DFT results

Measurements on PtCu (hongshiite, R-3m) find a density of 15.63 g/cm³. Calculations on PtCu in Amm2, No. 38 with PBEsol yield a lattice parameter along the a axis of 2.657 angstrom, a lattice constant b of 2.635 angstrom, a c of 8.104 angstrom, a density ρ of 15.14 g/cc, a mean nearest-neighbour (NN) spacing of 2.557 angstrom and a shortest distance between platinum and a neighbouring atom of 2.557 angstrom.
Calculations on ordered Ba0.5Sr0.5Ni2 in Pnma, No. 62 with PBE yield a ΔHf of 0.09 eV per atom.
With SevenNet-0+D3(BJ) (machine-learned potential), we obtain for YLaAl2O6 in P-3m1, No. 164 a bulk modulus K of 162 GPa.
With PBEsol, we obtain for NaAgClBr in R3m a mh* (harmonic average over directions) of 1.099 mₑ, a Voigt–Reuss–Hill shear modulus of 9.84 GPa, a VRH-averaged elastic modulus E of 26.95 GPa, a stiffness matrix element C11 of 48.74 GPa and a stiffness matrix element C12 of 30.02 GPa.
With PBE+U, we obtain for KScTi2O6 in Amm2 a me* of 1.17 mₑ.
In the lab, Ge3N4 (phase not stated) shows a formation enthalpy of -61.9 kJ/mol (298 K). Calculations on Ge3N4 in I-43d with PBEsol (remark: doubtful) yield a ΔHf of -0.10 eV per atom.
Calculations on CdPTe3 in C2/m, No. 12 with PBEsol+D3(BJ) yield a theoretical minimum direct energy gap of 0.492 eV.
Calculations on SbIn3O6 in R3, No. 146 with SevenNet-0 (machine-learned potential) yield a Voigt–Reuss–Hill shear modulus of 41.54 GPa, a VRH-averaged elastic modulus E of 111.7 GPa, a stiffness matrix element C11 of 212.0 GPa, a stiffness matrix element C12 of 132.5 GPa, a stiffness matrix element C13 of 83.44 GPa and a stiffness matrix element C33 of 123.5 GPa.
With PBEsol, we obtain for MgHgSeTe in R3m, No. 160 a density ρ of 5.878 g/cc, a mean nearest-neighbour (NN) spacing of 2.677 angstrom, a lattice parameter along the a axis of 4.436 angstrom, a c of 21.46 angstrom and a Mg-site bond length averaged over the 4 nearest neighbours of 2.676 angstrom.
With revPBE, we obtain for ordered Al0.5In0.5N in P-4m2, No. 115 a lowest zone-center optical phonon frequency (negative if imaginary) of 194.6 cm⁻¹.
With PW91, we obtain for strontium hydride fluoride (SrHF) in F-43m, No. 216 a theoretical band gap of 4.60 eV.
Calculations on a two-dimensional (2D) nanosheet of tantalum disulphide (TaS2) with r²SCAN yield a density of states at the Fermi energy of 0.531 states/eV per atom.
With PBE, we obtain for VZrC2 in R-3m, No. 166 a mean atomic volume of 10.9 Å^3/atom.
With r²SCAN+rVV10, we obtain for Ag2InSn in P4/mmm a density of electronic states g(E) within roughly 0.2 eV on either side of the Fermi level of 0.308 states/eV per atom and a ⟨vF⟩ of 12.20 10⁵ m/s.
When unstrained Bi2Al4O9 (Pbam) is measured, the volume is 11.87 Å³/atom (diffraction). With PBEsol, we obtain for mullite-type Bi2Al4O9 (+1% biaxial strain in the (001) plane) a mean atomic volume of 12.1 Å^3/atom.
Calculations on YSc4AlN6 in P4mm, No. 99 with PBE (remark: doubtful: it includes the strain energy of another functional's geometry) yield a ΔHf of -1.65 eV per atom.
Calculations on SnGeSi2O8 in Immm, No. 71 with PBEsol yield a theoretical minimum direct energy gap of 2.450 eV.
Calculations on Hf2Ta3NbC6 in Cm, No. 8 with MACE-MPA-0 (machine-learned potential) yield a lowest zone-center optical phonon frequency (negative if imaginary) of 91.05 cm⁻¹.
With PBE+U, we obtain for Sr2CrAsO6 in Fm-3m, No. 225 a mean atomic volume of 11.7 Å^3/atom.
Calculations on Ti2PtNiSi4 in Pm, No. 6 with PET-OMat-S (machine-learned potential) yield a bulk modulus K of 135 GPa.
With HSE06, we obtain for PbZnTe2 in P3m1, No. 156 a theoretical band gap of 1.04 eV.
Calculations on AsAl2BN4 in Cm, No. 8 (at 6 GPa) with PBEsol yield a mh* (harmonic average over directions) of 0.978 mₑ.
Calculations on Nb2CuAl in Pmmm, No. 47 (-0.5% biaxial strain in the (001) plane) with r²SCAN (remark: doubtful) yield a ⟨vF⟩ of 3.807 10⁵ m/s.
With PBE, we obtain for TaNbS8 in P422 a stiffness matrix element C33 of 175.3 GPa and a stiffness matrix element C44 of 40.97 GPa.